{"formula": "AgCuGe2N2O2", "sg": "Pm", "xc": "r2SCAN meta-GGA", "crystallographic density D_x [g/cc]": 5.604, "average nearest-neighbor distance [Å]": 1.838, "length of lattice vector a [Å]": 5.247, "unit-cell parameter b [Å]": 3.065, "unit cell dimension c [Å]": 6.959, "conventional-cell β [deg]": 94.18}
{"formula": "In4CuNi", "sg": "I422", "xc": "r2SCAN meta-GGA", "Drude plasma energy ħω_p averaged over directions [eV]": 7.224, "intraband plasma energy for polarisation parallel to the basal plane [eV]": 7.336, "ħω_p,c [eV]": 6.994, "orientation-averaged ρλ product [10⁻¹⁶ Ω m²]": 9.443, "ab-plane ρ × λ [10⁻¹⁶ Ω m²]": 9.604, "product of resistivity and electron mean free path along the c direction [10⁻¹⁶ Ω m²]": 9.138}
{"formula": "calcium indate (CaIn2O4)", "sg": "P21/m", "xc": "DFT-LDA", "electron band mass [m_e]": 0.30}
{"formula": "SnTaSSe3", "sg": "P3m1", "xc": "vdW-DF-cx", "density of states within about 0.2 eV of the Fermi energy [states/eV per atom]": 0.605}
{"formula": "SnHfO4", "sg": "Cmmm", "xc": "DFT (PBEsol)", "formation energy [eV atom⁻¹]": -2.7}
{"formula": "magnesium boron nitride (Mg3BN3)", "sg": "P4/mmm", "case": "+2.4% shear strain between [110] and [001]", "xc": "r2SCAN meta-GGA", "lowest optical-branch frequency at the BZ center (negative for an imaginary mode) [1/cm]": 155.5, "lattice thermal conductivity (κ_xx + κ_yy + κ_zz)/3 at 300 K [W/m-K]": 16.48, "lattice thermal conductivity κ_⊥ (normal to c) at 300 K [W/m-K]": 18.37, "κ_L,c(300 K) [W/m-K]": 12.68, "directionally averaged lattice thermal conductivity at 300 K without isotope scattering [W/m-K]": 16.98}
{"formula": "Mg2CoAg", "sg": "P4/mmm", "case": "on the lattice of Mg2PtAg", "xc": "SCAN+rVV10", "density of states within about 0.2 eV of the Fermi energy [states/eV per atom]": 0.274, "spin polarisation near the Fermi level [%]": 10.49, "largest atomic spin magnetic moment [Bohr magnetons]": 1.745}
{"formula": "InZr2N MAX phase", "case": "+2% biaxial strain in the (11-20) plane", "xc": "vdW-DF3-opt2", "density of states within about 0.2 eV of the Fermi energy [states/eV per atom]": 0.426}
{"formula": "Ir5V", "sg": "P4/mmm", "xc": "HSE06 hybrid DFT", "compression modulus [GPa]": 367}
{"formula": "ZrBa2Li2S5", "sg": "C2/m", "xc": "optB88-vdW", "remark": "doubtful: it includes the strain energy of another functional's geometry", "formation energy [eV atom⁻¹]": -2.0}
{"formula": "silver(II) sulfate (AgSO4)", "sg": "P-1", "xc": "r2SCAN meta-GGA", "remark": "without LO-TO splitting", "highest optical phonon frequency at Γ [1/cm]": 1099, "expt.": "AgSO4 (beta, monoclinic CuSO4-related, P21/c): highest zone-centre phonon = 1184 cm⁻¹ (powder, Raman spectroscopy)"}
{"formula": "TlCaO6I", "sg": "P312", "xc": "PBEsol+D3", "remark": "without LO-TO splitting", "highest optical phonon frequency at Γ [1/cm]": 632}
{"formula": "Ti3Se2", "sg": "I4/mmm", "case": "on the lattice of Hf3Se2", "xc": "HSE06 hybrid DFT", "density of states within about 0.2 eV of the Fermi energy [states/eV per atom]": 0.357}
{"formula": "anti-ReO3 cuprous nitride", "xc": "rev-vdW-DF2", "remark": "without LO-TO splitting", "highest optical phonon frequency at Γ [1/cm]": 626, "expt.": "Cu3N (cubic anti-ReO3, Pm-3m): highest zone-centre phonon = 629.1 cm⁻¹ (film, FTIR reflectivity and transmissivity)"}
{"formula": "ZnCsSb", "sg": "P-6m2", "xc": "PET-MAD-S 1.6 (machine-learned potential)", "compression modulus [GPa]": 25}
{"formula": "TaRuO4", "sg": "I41md", "xc": "SevenNet-l3i5 (machine-learned potential)", "lowest optical-branch frequency at the BZ center (negative for an imaginary mode) [1/cm]": 105.3}
{"formula": "wurtzite BeO", "sg": "P63mc", "xc": "DFT-LDA", "lowest optical-branch frequency at the BZ center (negative for an imaginary mode) [1/cm]": 330.4, "average ε_∞": 3.101, "directionally averaged long-wavelength refractive index": 1.761, "extraordinary minus ordinary refractive index": 0.018, "expt.": "electronic permittivity = 2.9 (square of refractive index), refractive index = 1.72 (hexagonal, at 589 nm), size of the birefringence = 0.015 (bromellite, at 589 nm)"}
{"formula": "PtCs2C2", "sg": "P-3m1", "xc": "rSCAN", "theoretical band gap E_g [eV]": 1.4}
{"formula": "TlMoOCl4", "sg": "C2", "case": "+0.75% biaxial strain in the (100) plane", "xc": "rVV10", "largest atomic spin magnetic moment [Bohr magnetons]": 0.456, "total energy per atom referenced to zero strain [meV per atom]": 0.356, "mean in-plane stress σ_∥ (positive = tensile) [GPa]": 0.315}
{"formula": "ZnSn3O4", "sg": "Amm2", "xc": "r²SCAN+D3(BJ)", "remark": "without LO-TO splitting", "highest optical phonon frequency at Γ [1/cm]": 532}
{"formula": "NaCuHgSnSe4", "sg": "I-4", "case": "+2.4% biaxial strain in the (110) plane, other dimensions held", "xc": "r²SCAN+rVV10", "total energy per atom referenced to zero strain [meV per atom]": 9.994, "mean in-plane stress σ_∥ (positive = tensile) [GPa]": 2.347}
{"formula": "SnSiO4", "sg": "P63", "xc": "rigid-ion Morse (force field)", "remark": "doubtful", "compression modulus [GPa]": 98}
{"formula": "PtV7", "sg": "I4/mmm", "xc": "r2SCAN meta-GGA", "lowest optical-branch frequency at the BZ center (negative for an imaginary mode) [1/cm]": 138.8}
{"formula": "AuLaSb", "sg": "P3m1", "xc": "revTPSS", "remark": "doubtful: it includes the strain energy of another functional's geometry", "formation energy [eV atom⁻¹]": -0.9}